Simulation summary

Within Stillinger-Weber (force field), HgSe3Te2Zn4 [R3m] is found to have a mean atomic volume of 25.8 A^3/atom. Mo5Nb [Cmmm] was studied in PET-OMAD-S (machine-learned potential), where its mean atomic volume equals 15.7 A^3/atom. Within PBE+D3(BJ), ordered WS1.5Se0.5 [Cm] is found to have a mean atomic volume of 18.0 A^3/atom. Within PBEsol, Ag3CuHf2Sc2 [I4mm] is found to have a mean atomic volume of 18.5 A^3/atom. Within PBEsol, C3Si [P-4m2] is found to have a mean atomic volume of 7.9 A^3/atom. Within PET-OMat-S (machine-learned potential), Ga2AlAs3 [P3m1] is found to have a mean atomic volume of 23.7 A^3/atom. Al5As4GaSb2 [P3m1] was studied in PBEsol (remark: doubtful), where its mean atomic volume equals 24.9 A^3/atom. Experiment gives Ta2O5 (Pmmm) a volume of 12.73 Å³/atom (diffraction). Ta2O5 (ditantalum pentoxide) [Cmmm] was studied in MACE-MPA-0+D3(BJ) (machine-learned potential), where its mean atomic volume equals 14.1 A^3/atom. Within LDA, Ga2NbTi [Pmmm] is found to have a mean atomic volume of 15.1 A^3/atom. ordered Si0.5Ge0.5 [P21] was studied in MACE-MPA-0 (machine-learned potential), where its mean atomic volume equals 19.7 A^3/atom. Within LDA, B2SbP [P-4m2] is found to have a mean atomic volume of 14.1 A^3/atom. In the lab, InLi (Fd-3m) shows a volume of 19.53 Å³/atom (diffraction). Within PET-MAD-S 1.6 (machine-learned potential), InLi [Pm-3m] is found to have a mean atomic volume of 19.1 A^3/atom. Within PBEsol, ordered NaBr0.25Cl0.75 [Pm-3m] is found to have a mean atomic volume of 22.9 A^3/atom. Experiment gives VB (Cmcm) a volume of 9.43 Å³/atom (diffraction). CrB-type vanadium monoboride was studied in PBE, where its mean atomic volume equals 9.1 A^3/atom. Within PBEsol, Ga2Li2Se3Te [Fmm2] is found to have a mean atomic volume of 24.4 A^3/atom. Within LDA, Cs4GeI12Pb2Sn [Pm] is found to have a mean atomic volume of 40.0 A^3/atom. As measured, Ba2InSe5Y (Cmc21) has a volume of 29.37 Å³/atom (153 K, diffraction). Within PBEsol, Ba2InSe5Y [Cmc21] is found to have a mean atomic volume of 29.0 A^3/atom. Within PET-MAD-S 1.6 (machine-learned potential), C7Ge4Si [Cm] is found to have a mean atomic volume of 12.1 A^3/atom. In experiments on BN (F-43m), the volume is 5.91 Å³/atom (diffraction). Within LDA, BN (boron nitride) [P-6m2] is found to have a mean atomic volume of 8.7 A^3/atom. Within MACE-MPA-0 (machine-learned potential), YLaGe2O7 [C2] is found to have a mean atomic volume of 15.2 A^3/atom. Within SevenNet-0 (machine-learned potential), AsB2N [R3m] (remark: doubtful: it relaxed to a cell whose proportions differ from the given one's by over 8%) is found to have a mean atomic volume of 9.3 A^3/atom. Within r2SCAN, InGa2AlSb4 [Cm] is found to have a mean atomic volume of 30.5 A^3/atom. As measured, LiF (Fm-3m) has a volume of 8.17 Å³/atom (diffraction). Within PBE, LiF [Fm-3m] is found to have a mean atomic volume of 8.6 A^3/atom. Experimentally, ZnAl2O4 (Fd-3m) has a volume of 9.46 Å³/atom (diffraction). gahnite (zinc aluminate) was studied in PBEsol, where its mean atomic volume equals 9.5 A^3/atom.